* tetragonal BaSc2HfO6 (space group I-42m): SevenNet-0 (machine-learned potential) (remark: without LO-TO splitting) top zone-centre optical mode 699 cm^-1
* MgZnSe2 (space group R3m): SevenNet-l3i5 (machine-learned potential) (remark: without LO-TO splitting) top zone-centre optical mode 276 cm^-1
* tetragonal YBi2O4Cl (space group P4/mmm), +2.25% uniaxial strain along [001], other dimensions held: PBE (remark: without LO-TO splitting) top zone-centre optical mode 517 cm^-1
* monoclinic Al3P2As (space group Cm): MACE-MPA-0 (machine-learned potential) (remark: without LO-TO splitting) top zone-centre optical mode 419 cm^-1
* trigonal LaF3 (space group P-3m1), at 12 GPa: PBEsol (remark: without LO-TO splitting) top zone-centre optical mode 450 cm^-1
* tetragonal SnGeO2 (space group P4/nmm): LDA (remark: without LO-TO splitting) top zone-centre optical mode 552 cm^-1
* AgO (space group P21/c), -0.8% biaxial strain in the (001) plane: PBE (remark: without LO-TO splitting) top zone-centre optical mode 517 cm^-1
* hexagonal YInH6O6 (space group P-6): PBEsol (remark: without LO-TO splitting) top zone-centre optical mode 3637 cm^-1
* trigonal Ba2SrO3 (space group P-3m1): PBE (remark: without LO-TO splitting) top zone-centre optical mode 392 cm^-1
* tetragonal ZnSnO2 (space group P4/nmm): r2SCAN+rVV10 (remark: without LO-TO splitting) top zone-centre optical mode 560 cm^-1
* rhombohedral CdZnS2 (space group R3m), on the lattice of CdZnSe2: PET-MAD-S 1.6 (machine-learned potential) (remark: without LO-TO splitting) top zone-centre optical mode 270 cm^-1
* ScInZr2N4 (space group Cmmm): PET-OMat-S (machine-learned potential) (remark: without LO-TO splitting) top zone-centre optical mode 516 cm^-1
* orthorhombic FeCoNi2 (space group Pmm2): PET-OMat-S (machine-learned potential) (remark: without LO-TO splitting) top zone-centre optical mode 278 cm^-1
* wurtzite CdS (space group P63mc), +3% uniaxial strain along [11-20], other dimensions held: MACE-MPA-0+D3(BJ) (machine-learned potential) (remark: without LO-TO splitting) top zone-centre optical mode 277 cm^-1 [experiment: CdS (F-43m): highest zone-centre phonon = 246 cm⁻¹ (film, 4.1 nm, 100 K, in situ resonant Raman)]
* trigonal TaV2WCN3 (space group P3m1): PET-OMAD-S (machine-learned potential) (remark: without LO-TO splitting) top zone-centre optical mode 708 cm^-1
* trigonal PdAgCuIn (space group P3m1): PBEsol (remark: without LO-TO splitting) top zone-centre optical mode 218 cm^-1